Compound; Space group; Case; Method; Remark; Result; measured
orthorhombic IrCu₃; Pmm2; -; DFT-PBEsol; -; "lowest zone-center optical phonon frequency (negative if imaginary) 78.98 cm^-1; e-ph coupling constant 0.339; mean free path le of conduction electrons at 300 K 7.554 nm"; -
alpha-Ta; -; -1% isotropic strain within the (111) plane; DFT-HSE06; -; volume 17.9 Å³ per atom; unstrained Ta (Im-3m): volume 18.01 Å³/atom (diffraction)
monoclinic TeSe₂; C2; -; r2SCAN+rVV10; -; volume 28.8 Å³ per atom; -
triclinic Cs₂Mg₃Zr₂S₈; P1̄; -; DFT-PBEsol; doubtful; hole effective mass (harmonic mean over directions) 0.664 m_0; -
hexagonal Zr₄GeC₂S; P6̄m2; -; DFT-PBEsol; -; formation energy per atom -1.20 eV per atom; -
Cr3SnGe2; P6/mmm; -; DFT-r2SCAN; -; DOS near EF (about ±0.2 eV) 0.806 states/eV per atom; -
trigonal MnIr₃Al₂; P3̄m1; -; HISS; -; volume 13.5 Å³ per atom; -
tetragonal Ta₂WRu₂; I4mm; using the Ta₂WMo₂ cell parameters; mBEEF; -; computed band gap 0.00 eV; -
orthorhombic Ge₂Sn₅Si; Cmm2; -1.5% isotropic strain within the (001) plane; DFT-HSE06; -; "total energy per atom referenced to zero strain 4.242 meV atom⁻¹; average in-plane normal stress (+ tensile, − compressive) -1.522 GPa"; -
GaTe; R-3m; +0.75% uniaxial strain along [11-20]; HSE06+D3(BJ); -; volume 29.0 Å³ per atom; unstrained GaTe (C2/m): volume 29.94 Å³/atom (diffraction)
rhombohedral Sr₃VPO₈; R3m; at p = 2.5 GPa; DFT-r2SCAN; -; computed lowest direct bandgap 4.356 eV; -
orthorhombic HfTi₂V₆Mn₃; Immm; -; DFT (LDA); -; DOS near EF (about ±0.4 eV) 1.050 states/eV per atom; -
trigonal GeSnS₂Te₂; P3m1; using the TiSnS₂Te₂ cell parameters; HSE06+D3(BJ); -; computed band gap 0.00 eV; -
trigonal Al₂NP; P3m1; -; PET-MAD-S 1.6 (machine-learned potential); -; "Hill-averaged shear modulus GH 63.43 GPa; VRH-averaged elastic modulus E 162.6 GPa; stiffness matrix element C11 198.9 GPa; stiffness matrix element C12 66.28 GPa; stiffness matrix element C13 87.45 GPa; stiffness matrix element C33 248.2 GPa"; -
triclinic CuAlCOCl₄; P1̄; +1% uniaxial deformation along [100]; HSE06+D3(BJ); doubtful: the cell may not be fully relaxed; computed lowest direct bandgap 5.535 eV; -
AuPS2; Pm; -1% biaxial strain in the (100) plane; rVV10; without LO-TO splitting; ω_max(Γ) 558 cm^-1; -